DFT results

| Compound | Space group | System | Method | Result | measured |
|---|---|---|---|---|---|
| Nb2AuC | P6_3/mmc, no. 194 | under biaxial strain of +3% in the (11-20) plane | vdW-DF-cx | calculated VBM–CBM gap 0.0 eV | - |
| MgZn2O3 | P3m1, no. 156 | - | evGW0@PBEsol | calculated minimum direct band gap 3.245 eV | MgZn2O3 (alloy, P63mc): band gap = 3.99 eV (film, optical transmission) |